[DFT-r2SCAN] Ni5Pt6Ga [Immm]: V/N = 13.3 Å^3/atom
[r2SCAN+U+rVV10] KGe2VCl8 [P-1]: V/N = 25.4 Å^3/atom
[DFT-r2SCAN] RhCu2Au [P4/mmm]: V/N = 13.7 Å^3/atom
[r2SCAN+rVV10] Tl8Br4Cl3F [C2/m]: V/N = 32.4 Å^3/atom
[DFT-r2SCAN] NiCu6Au12 [R-3]: V/N = 15.4 Å^3/atom
[r2SCAN+rVV10] InSe [Pnnm]: V/N = 26.3 Å^3/atom
[DFT-r2SCAN] Sc2O2Se [I4/mmm]: V/N = 14.8 Å^3/atom
[DFT-r2SCAN] BaLaAuO3 [Cmcm]: V/N = 20.4 Å^3/atom
[r2SCAN+rVV10] K2Cd(SeCN)4·2H2O [C2/c]: V/N = 18.1 Å^3/atom [experiment: volume 18.75 Å³/atom (170 K, diffraction)]
[DFT-r2SCAN] Ti5NbSn2 [I4/mmm]: V/N = 18.2 Å^3/atom
[r2SCAN+U] GaWMoO6 [Pc]: V/N = 10.9 Å^3/atom
[DFT-r2SCAN] Y3Mg3IrCuAl [P-6]: V/N = 22.0 Å^3/atom
[DFT-r2SCAN] La8RhGe5 [I-4]: V/N = 29.1 Å^3/atom
[DFT-r2SCAN] Pt8Cu2Sb [C2/m]: V/N = 15.2 Å^3/atom
[DFT-r2SCAN] Cs3(B12H12)I [R-3m]: V/N = 14.2 Å^3/atom [experiment: volume 14.07 Å³/atom (diffraction)]
[DFT-r2SCAN] FeCo3 [P63/mmc]: V/N = 11.1 Å^3/atom
[DFT-r2SCAN] Ba2V2O7 [C2/m]: V/N = 18.4 Å^3/atom
[DFT-r2SCAN] Sr2UHfN4 [P2/m]: V/N = 15.3 Å^3/atom
[DFT-r2SCAN] LaY2Cu [P4/mmm]: V/N = 28.2 Å^3/atom
[DFT-r2SCAN] BaAlSi [Pnma]: V/N = 27.7 Å^3/atom
[r2SCAN+U] CuRuO3F [P-1]: V/N = 11.7 Å^3/atom
[DFT-r2SCAN] Ba2Pd12As7 [P-3]: V/N = 18.0 Å^3/atom
[DFT-r2SCAN] CaNiCuGa [R3m]: V/N = 18.3 Å^3/atom
[DFT-r2SCAN] CuZnS2 [R3m]: V/N = 18.4 Å^3/atom
[DFT-r2SCAN] ScZn2Si2 [C2/m]: V/N = 16.8 Å^3/atom
[DFT-r2SCAN] Li2CuF4 [P4122]: V/N = 10.3 Å^3/atom
[DFT-r2SCAN] WIr2Pt [Ama2]: V/N = 14.7 Å^3/atom
[DFT-r2SCAN] LaRu2B2 [I4/mmm]: V/N = 16.1 Å^3/atom
[DFT-r2SCAN] PdSb2O6 [P-31m]: V/N = 12.3 Å^3/atom
[DFT-r2SCAN] YRh2Al [Fm-3m]: V/N = 16.5 Å^3/atom
[r2SCAN+rVV10] Y6Bi5Se [C2/m]: V/N = 29.9 Å^3/atom
[DFT-r2SCAN] Mg2Pd6Ag [P42/mnm]: V/N = 15.4 Å^3/atom